Crystal & Space group & Case & Method & Remark & Result & measured \\
\hline
yttrium scandium gallium nitride YSc4GaN6 & P3m1, #156 & - & optB88-vdW & - & hole mass (harmonic mean over directions) 0.618 m_e & - \\
Ba5SnS6 & C2/m & +3% biaxial strain in the (100) plane, other dimensions held & DFT-r2SCAN & doubtful: two programs disagree under PBEsol & energy relative to the unstrained cell 16.71 meV/atom & - \\
strontium bismuth oxide Sr3BiO6 & R-3, #148 & - & r2SCAN+D3(BJ) & - & computed band gap 0.0 eV & - \\
samarium indium oxide Sm3InO & Pm-3m, #221 & - & DFT-r2SCAN & - & energy of formation -1.6 eV/atom & - \\
potassium oxide KO & Cmce, #64 & - & DFT (LDA) & - & mean electron mass 0.95 m_e & - \\
W-Mo-Al compound WMo5Al2 & P-4m2, #115 & - & BEEF-vdW & - & computed band gap 0.0 eV & - \\
YInOTe2 & P4/nmm & - & OFR2 & - & energy of formation -1.7 eV/atom & - \\
Ni-Cu-Al compound Ni6Cu5Al & Immm, #71 & -2% strain applied along the [010] axis & EAM (force field) & - & energy relative to the unstrained cell 1.390 meV/atom; uniaxial stress, positive in tension -1.915 GPa & - \\
barium chromium niobium oxide Ba2CrNbO6 & Fm-3m, #225 & - & PET-OMat-S (machine-learned potential) & not the ground state & lowest optical phonon at the zone centre (negative if imaginary) 120.7 cm⁻¹ & - \\
PtCu3 & Pm-3m & - & PET-OMat-S (machine-learned potential) & - & energy of formation -0.1 eV/atom & formation enthalpy = -43.2 kJ/mol \\
Ru2PtAl4 & R-3m & - & DFT-HSE06 & - & energy of formation -0.8 eV/atom & - \\
scandium iron aluminum germanide Sc2FeAl4Ge2 & I4/mmm, #139 & - & DFT-PBEsol & - & density of states within about 0.2 eV of the Fermi level 0.433 states/eV per atom; shear modulus (Hill average) 58.15 GPa; Young's modulus (Hill average) 146.5 GPa; elastic constant C11 176.7 GPa; elastic constant C12 62.99 GPa; elastic constant C13 58.74 GPa & - \\